At the evGW@r²SCAN level, Co1 Ir1 Nb2 Si2 (space group P$\bar{4}$m2) (1:1 superlattice) shows a calculated electronic band gap of 0.55 eV.
According to CHGNet 0.3.0 (machine-learned potential), delta′-dititanium nitride has a volume of 12.5 Å3/atom. Experiment gives it a volume of 12.58 Å³/atom (diffraction).
According to r2SCAN meta-GGA, Rh3 V1 (space group Pm$\bar{3}$m) has a theoretical density of 11.07 g/cc, an average nearest-neighbour interatomic distance of 2.672 Å, an a-axis lattice constant of 3.779 Å and an average bond length from Rh to its 12 closest atoms of 2.672 Å. When it is measured, a = 3.795 Å (L1_2).
According to PET-MAD-S 1.6 (machine-learned potential), Hg1 In4 S1 Se1 Te1 (space group Pm) (2:2 superlattice) has a formation enthalpy of -0.38 eV/atom.
At the r2SCAN meta-GGA level, Ba1 Cu2 Si4 Sr1 (space group C2/m) (2:2 superlattice) shows a theoretical density of 4.752 g/cc, an average nearest-neighbour interatomic distance of 2.605 Å, an a-axis lattice constant of 17.70 Å, a b of 4.484 Å, a cell length c of 8.178 Å and a lattice angle β of the conventional cell of 90.03 °.
According to DFT-LDA, Ni1 Si4 Ti2 Zr1 (space group Pm) (remark: doubtful: it includes the strain energy of another functional's geometry) has a formation enthalpy of -0.60 eV/atom.
According to DFT (PBEsol), LaZr2Si (space group Cmcm) has an electronic density of states near the Fermi level (within about 0.4 eV) of 1.156 states/eV per atom.
According to HSE06 hybrid DFT, LaSc3P4 (space group Cmmm) (remark: doubtful: it includes the strain energy of another functional's geometry) has a formation enthalpy of -1.63 eV/atom.
At the HSE06 hybrid DFT level, manganese tungsten oxide (space group P2/c) (remark: not the ground state) shows a calculated electronic band gap of 3.08 eV.
According to r2SCAN meta-GGA, Ni1 Pd2 Pt1 Si2 (space group Pmm2) (3:3 superlattice) has a theoretical density of 10.48 g/cc, an average nearest-neighbour interatomic distance of 2.317 Å, an a-axis lattice constant of 3.671 Å, a b of 10.98 Å, a cell length c of 6.164 Å and an average bond length from Ni to its 8 closest atoms of 2.432 Å.
According to rigid-ion Morse (force field), cubic barium zirconium oxide (space group Pm$\bar{3}$m) has a volume of 14.8 Å3/atom. Experimentally, it has a volume of 14.73 Å³/atom (diffraction).
According to PET-MAD-S 1.6 (machine-learned potential), Ba1 Ca1 Ge2 Hg2 (space group P$\bar{6}$m2) (2:2 superlattice) has a volume of 26.9 Å3/atom.
According to rev-vdW-DF2, S1 Se1 V1 (space group P$\bar{3}$m1) (4:4 superlattice) has an electronic density of states near the Fermi level (within about 0.4 eV) of 0.632 states/eV per atom, a spin polarization around the Fermi energy of 4.87 % and a largest on-site spin moment of 0.560 Bohr magnetons.
At the MVS level, Cd2In2BiSbSe2 (space group Pm) (1 + 1 superlattice) shows a m$_{h}$* (harmonic average over directions) of 0.154 mₑ.
According to r2SCAN meta-GGA, MgSnSbAs (space group Cc) has a volume of 31.0 Å3/atom.
At the PBEsol+DMFT level, alpha2-trititanium aluminide shows a largest local d moment surviving at long times in the paramagnet of 0.155 Bohr magnetons, an instantaneous d-shell moment (maximum over sites) of 1.672 Bohr magnetons and a mass enhancement m*/m of 1.227.
At the r2SCAN meta-GGA level, Au1 Cd1 Ti2 (space group Pmm2) (3:3 superlattice) shows an average bond length from Cd to its 14 closest atoms of 3.067 Å.
At the SevenNet-l3i5 (machine-learned potential) level, Br1 Pb1 Sr1 (space group R$\bar{3}$m) shows a volume of 35.4 Å3/atom.
According to rev-vdW-DF2, Hf1 Te8 Ti2 Zr1 (space group P2/m) (1:1 superlattice) has a formation enthalpy of -0.78 eV/atom.
At the DFT (PBEsol) level, Cr3Si-type Nb$_{3}$Si shows a formation enthalpy of -0.42 eV/atom.
At the MS-B86bl level, Ag4 Ge1 S2 Si1 Te4 (space group Cm) (1:1 superlattice) (remark: doubtful: the gap is so narrow that the bands may be inverted) shows a m$_{h}$* (harmonic average over directions) of 0.723 mₑ.
At the DFT (PBEsol) level, Cu3FeSe2S2 (space group P-42m) (2 + 2 superlattice) shows a volume of 19.1 Å3/atom.
At the DFT (PBEsol) level, Pb2Hg2S3Se (space group R3m) shows a volume of 23.5 Å3/atom.
According to r2SCAN meta-GGA, Ca2Ni3CuSiGe (space group P3m1) (2 + 2 superlattice) has a volume of 17.3 Å3/atom.